Benchmark for C10H20N4O6 (P21/c)

Volume: calculated: r2SCAN+rVV10 8.1 Å³/atom | expt.: 8.90 Å³/atom (296 K, diffraction)